Within DD-RSH-CAM+SOC, Li₂CaI₄ (C2/m, #12) is found to have a computed smallest direct gap of 6.091 eV. Within DD-RSH-CAM, MgTe (F-43m, #216) (+0.8% (001) biaxial strain) is found to have a computed smallest direct gap of 3.556 eV. As measured, unstrained MgTe (F-43m) has a band gap of 3.5 eV (quoted in the Experimental column of Table 1). ZnN₆ (C2, #5) was studied in MS1, where its computed smallest direct gap equals 4.019 eV. Cd4HgSSe4 (R3m) was studied in r2SCAN+D4+SOC, where its computed smallest direct gap equals 0.425 eV. Within r2SCAN meta-GGA, TeSe3O12 (P2) is found to have a computed smallest direct gap of 1.638 eV. Within GW (G₀W₀@r2SCAN), CaCu₂SiS₄ (I-42m, #121) ([100] axis strained uniaxially by +1.6%) is found to have a computed smallest direct gap of 2.809 eV. NaCu₃O₂ (P2, #3) was studied in HISS, where its computed smallest direct gap equals 3.094 eV and its hole mass (harmonic mean over directions) equals 1.256 m_e. ordered Sc₀.₇₅Al₀.₂₅N (Pm-3m, #221) (P = 20 GPa) was studied in r2SCAN meta-GGA, where its computed smallest direct gap equals 0.649 eV.